At the HSE06 level, cubic BiAgRb2I6 [Fm-3m, cubic] shows a calculated lowest direct bandgap of 2.41 eV, a ρ_calc of 4.66 g/cm^3 and an energy above the convex hull of competing phases of 39 meV per atom. At the r2SCAN+rVV10 level, Tl2Bi2CuO5 [P4] shows a calculated lowest direct bandgap of 1.35 eV. At the r²SCAN level, rhombohedral TiAlO3 [R32, rhombohedral] shows a calculated lowest direct bandgap of 0.44 eV. According to HSE06, orthorhombic SnCaBa [Pnma, orthorhombic] has a calculated lowest direct bandgap of 0.69 eV, a ρ_calc of 4.28 g/cm^3 and an energy above the convex hull of competing phases of -61 meV per atom. At the r2SCAN+rVV10 level, γ-uranyl hydroxide shows a calculated lowest direct bandgap of 2.86 eV. According to HSE06, triclinic LuBa2F7 [P-1, triclinic] has a calculated lowest direct bandgap of 8.91 eV. At the HSE06 level, orthorhombic KBS2 (potassium metathioborate) [Immm, orthorhombic] shows a calculated lowest direct bandgap of 3.69 eV. At the r2SCAN+rVV10 level, hexagonal SrLiCl3 [P63/mmc, hexagonal] shows a calculated lowest direct bandgap of 5.28 eV. According to HSE06, rhombohedral MgSrLi2F6 [R-3, rhombohedral] has a calculated lowest direct bandgap of 9.00 eV, a ρ_calc of 3.10 g/cm^3 and an energy above the convex hull of competing phases of 39 meV per atom. According to r2SCAN+U+rVV10, orthorhombic VOBr2 (vanadium oxydibromide) [Imm2, orthorhombic] has a calculated lowest direct bandgap of 1.59 eV. At the PBE level, tetragonal Li5SbTe [P4/mmm, tetragonal] shows a calculated lowest direct bandgap of 1.53 eV. At the r2SCANh level, orthorhombic PbBiO2Br (lead bismuth oxybromide) [Cmcm, orthorhombic] shows a calculated lowest direct bandgap of 3.26 eV, a ρ_calc of 8.45 g/cm^3 and an energy above the convex hull of competing phases of -63 meV per atom. Experiment gives PbBiO2Br (alloy, I4/mmm) a band gap of 2.47 eV (optical absorption edge).